Simulation summary

We ran PBEsol on monoclinic CdZnSi2O6 in C2/c (remark: doubtful) and found that its hole eff. mass (directional harmonic avg.) is 2.552 m_e.
When PtPdAu2 in P2/m is calculated with rSCAN (remark: doubtful: it includes the strain energy of another functional's geometry), the heat of formation is -0.02 eV atom⁻¹.
We ran MACE-MPA-0 (machine-learned potential) on orthorhombic Ga2AlP3 in Imm2 and found that its atomic volume is 20.9 Å^3/atom.
We ran PBEsol on tetragonal HfZrCN in P4/mmm and found that its heat of formation is -1.48 eV atom⁻¹.
We ran r²SCAN on a two-dimensional structure of Ti3Se5S and found that its work function Φ is 5.47 eV.
When rhombohedral In2GaAlO6 in R3 (-1.5% [11-20] uniaxial strain) is calculated with PBEsol, the calculated Eg is 2.14 eV.
We ran MACE-MPA-0 (machine-learned potential) on NbCrPb in P-62m (remark: doubtful: it relaxed to a cell whose proportions differ from the given one's by over 8%) and found that its stiffness matrix element C11 is 116.4 GPa, its stiffness matrix element C12 is 127.6 GPa, its stiffness matrix element C13 is 94.43 GPa, its stiffness matrix element C33 is 91.38 GPa and its stiffness matrix element C44 is -54.31 GPa.
When CoNi7Si3Ge in Pm (+1.2% uniaxial strain along [001]) is calculated with PBEsol, the atomic volume is 10.8 Å^3/atom.
When stannite-type Cu2HgGeS4 ((001) in-plane biaxial strain of -1%) is calculated with r²SCAN, the out-of-plane strain ε⊥ for the (001) orientation is 1.317 %.
We ran PBE on a two-dimensional structure of SnS2 (stannic sulfide) and found that its electron affinity (EA) is 5.26 eV.
When cubic RuSi (ruthenium monosilicide) in P213 (at the lattice parameters of FeSi) is calculated with r²SCAN, the lowest optical phonon frequency at Γ (imaginary shown as negative) is 218.2 1/cm.
We ran LDA on a two-dimensional structure of Ga4N3Cl3 (uniaxially strained by -2% along a shortest lattice vector) and found that its conduction-band effective mass is 0.39 m_e.
We ran vdW-DF-C09 on cubic LiZnP (lithium zinc phosphide) in F-43m and found that its Voigt–Reuss–Hill shear modulus is 56.11 GPa, its isotropic Young's modulus in the Voigt–Reuss–Hill (VRH) scheme is 133.2 GPa, its stiffness matrix element C11 is 138.1 GPa, its stiffness matrix element C12 is 37.30 GPa and its stiffness matrix element C44 is 60.27 GPa.
When β-GaSe in P63/mmc (-0.8% biaxial strain in the (0001) plane) is calculated with LDA, the calculated smallest direct gap is 0.808 eV. When unstrained GaSe (P63/mmc) is measured, the smallest direct gap is 1.97 eV (powder, diffuse reflectance).
We ran PW91 on C14 NbCo2 and found that its density of states within about 0.4 eV of the Fermi energy is 1.532 states/eV per atom, its spin polarisation near the Fermi level is -7.51 % and its maximum local spin moment is 0.779 μ_B.
We ran PBE on orthorhombic Te2Ta2O9 in Fdd2 (remark: doubtful: it includes the strain energy of another functional's geometry) and found that its heat of formation is -1.90 eV atom⁻¹.